Simulation summary

According to PET-OMat-S (machine-learned potential), Hg1 In2 Te4 (space group C2) has a volume of 37.5 Å³/atom. Experimentally, Hg1 In2 Te4 (I-4) has a volume of 33.81 Å³/atom (diffraction).